Simulation summary

[DFT (PBEsol)] B2La (space group Fmmm): calculated bandgap energy = 0.00 eV
[HSE06@PBE] ordered Li2Se0.5S0.5 (space group P4/mmm): calculated bandgap energy = 3.84 eV
[revPBE] IrSbTe (space group Pca2_1): calculated bandgap energy = 0.53 eV
[DFT (PBE)] AlGaN3Sc (space group P3m1), (11-20) face, t_film = 6.4 Å: calculated bandgap energy = 1.95 eV
[optB86b-vdW] ordered GaTe0.5Se0.5 (space group P-3m1): calculated bandgap energy = 0.34 eV [observed: GaTe0.5Se0.5 (alloy, monoclinic, C2/m): band gap 1.8 eV (nanostructure, photoluminescence)]
[HSE03] InSbSeTe2 (space group R3m), 2D sheet, 1L: calculated bandgap energy = 0.88 eV
[DFT (PBEsol)] chalcopyrite As2MgSi: calculated bandgap energy = 1.06 eV [observed: band gap 1.83 eV]
[DFT (PBEsol)] CdMg2O3 (space group Immm), (010) face, t_film = 6.7 Å: calculated bandgap energy = 1.86 eV
[PBE+D3(BJ)] ordered Ge0.75Si0.25 (space group P6_3mc), (10-10) face, 6.8 Å film with H-terminated surfaces: calculated bandgap energy = 1.07 eV
[HSE06@PBE] α-PbO2-type GeO2 (space group Pbcn): calculated bandgap energy = 3.19 eV [observed: GeO2 (rutile, P42/mnm): optical gap 5.35 eV (direct-allowed transition)]
[GLLB-SC] HfS4Sn (space group Imma): calculated bandgap energy = 1.27 eV
[DFT (PBEsol)] AsFe2 (space group P4/nmm), (001) face, t_film = 5.8 Å: calculated bandgap energy = 0.00 eV [observed: bulk AsFe2 (P4/nmm): band gap 0 eV (metallic, no gap)]
[HSE06@PBE] ordered Al0.5Ga1.5O3 (space group R3): calculated bandgap energy = 4.66 eV [observed: Al0.5Ga1.5O3 (alloy, monoclinic beta, C2/m): band gap 5.15 eV (film, XPS energy loss onset)]
[HSE06@PBE] α-Ga2O3, (0001) face, t_film = 6.8 Å: calculated bandgap energy = 4.53 eV [observed: bulk Ga2O3 (α, corundum, R-3c): band gap 5.1 eV]
[WC] Mo2W (space group Fmmm), (001) face, t_film = 20.2 Å: calculated bandgap energy = 0.00 eV
[HSE06@PBE] ordered Ga0.5Al0.5N (space group Pmn2_1), (100) face, t_film = 7.9 Å: calculated bandgap energy = 3.37 eV